Computed values

We ran DFT (PBE) on CdMnO$_{3}$ [Fd$\bar{3}$m, #227] and found that its V/N is 12 Å³ per atom.

When tetragonal spinel CuMn$_{2}$O$_{4}$ is calculated with r2SCAN+U, the V/N is 11 Å³ per atom. When CuMn2O4 (Fd-3m) is measured, the volume is 10.25 Å³/atom (diffraction).

When BiCaF6Na [P3] is calculated with r2SCAN meta-GGA, the V/N is 13 Å³ per atom.

We ran DFT (PBE) on Cs$_{2}$Hg$_{3}$Se$_{4}$ [Ibam, #72] and found that its V/N is 35 Å³ per atom.

We ran r2SCAN meta-GGA on LiZrAs$_{2}$ [P4/nmm, #129] and found that its V/N is 18 Å³ per atom.

When BaMg(CO$_{3}$)$_{2}$ [R$\bar{3}$, #148] is calculated with r2SCAN+rVV10, the V/N is 12 Å³ per atom. In the lab, BaMg(CO3)2 (R32) shows a volume of 12.21 Å³/atom (diffraction).

When MnTe [F$\bar{4}$3m, #216] is calculated with r2SCAN+rVV10, the V/N is 31 Å³ per atom. Experiment gives MnTe (P63/mmc) a volume of 25.25 Å³/atom (diffraction).

When NaSbTeSe [P2$_{1}$2$_{1}$2$_{1}$, #19] is calculated with r2SCAN+rVV10, the V/N is 29 Å³ per atom.

When Y$_{2}$ZrAs$_{2}$ [P4/mbm, #127] is calculated with DFT (PBE), the V/N is 23 Å³ per atom.

When BaCaF4 [Pnma] is calculated with r2SCAN meta-GGA, the V/N is 15 Å³ per atom.

We ran r2SCAN+rVV10 on Zr2NbCu [P4/nmm] and found that its V/N is 19 Å³ per atom.

When Cs$_{2}$Zn$_{2}$BeSe$_{4}$ [Ibam, #72] is calculated with r2SCAN+rVV10, the V/N is 27 Å³ per atom.

When Rb$_{2}$LiLaH$_{5}$ [P4/nmm, #129] is calculated with DFT (PBE), the V/N is 18 Å³ per atom.

When RbBaBi [Pnma, #62] is calculated with r2SCAN+rVV10, the V/N is 45 Å³ per atom.

We ran r2SCAN+rVV10 on Ba$_{2}$CrSbO$_{6}$ [P$\bar{6}$m2, #187] and found that its V/N is 14 Å³ per atom.

We ran r2SCAN+U on Mn$_{4}$NCl$_{5}$ [P31m, #157] and found that its V/N is 23 Å³ per atom.

When Mg2FeRh3S8 [R3m] is calculated with r2SCAN meta-GGA, the V/N is 18 Å³ per atom.

When Ti$_{2}$N$_{2}$ClF [P2$_{1}$/m, #11] is calculated with r2SCAN+rVV10, the V/N is 15 Å³ per atom.

We ran r2SCAN meta-GGA on CsCo2Te2 [Cmmm] and found that its V/N is 28 Å³ per atom.

When Lu$_{2}$Hf$_{2}$BS$_{3}$ [R$\bar{3}$m, #166] (no spin) is calculated with DFT (PBE), the V/N is 18 Å³ per atom.

When ZnWMoO7 [P21] is calculated with r2SCAN meta-GGA, the V/N is 12 Å³ per atom.

We ran HSEsol on LaCuMgSe3 [Cmcm] and found that its V/N is 21 Å³ per atom.

When Cs$_{2}$MnSnTe$_{4}$ [I$\bar{4}$2m, #121] is calculated with DFT (PBE), the V/N is 41 Å³ per atom. When Cs2MnSnTe4 (Fddd) is measured, the volume is 41.67 Å³/atom (diffraction).

When Lu5Rh3 [P63/mcm] is calculated with r2SCAN meta-GGA, the V/N is 21 Å³ per atom.

When AgAlSiS4 [I-4] is calculated with DFT (PBE), the V/N is 22 Å³ per atom.

We ran r2SCAN meta-GGA on TiFeCo$_{2}$ [P4/mmm, #123] and found that its V/N is 12 Å³ per atom.

When KLiMgAs$_{2}$ [I$\bar{4}$m2, #119] is calculated with r2SCAN+rVV10, the V/N is 22 Å³ per atom.

We ran r2SCAN meta-GGA on GaNbO$_{4}$ [P2$_{1}$2$_{1}$2, #18] and found that its V/N is 11 Å³ per atom. In experiments on GaNbO4 (C2), the volume is 12.59 Å³/atom (diffraction).

We ran optB86b-vdW on BaAc$_{2}$Bi$_{2}$S [P$\bar{3}$m1, #164] and found that its V/N is 37 Å³ per atom.

We ran r2SCAN meta-GGA on AgCeNSe [P4/nmm, #129] and found that its V/N is 19 Å³ per atom.

When BaYbY2O5 [Cmcm] is calculated with DFT (PBE), the V/N is 16 Å³ per atom.

When YAuSi [P6$_{3}$/mmc, #194] is calculated with DFT (PBE), the V/N is 21 Å³ per atom. Experimentally, YAuSi (P63mc) has a volume of 20.03 Å³/atom (diffraction).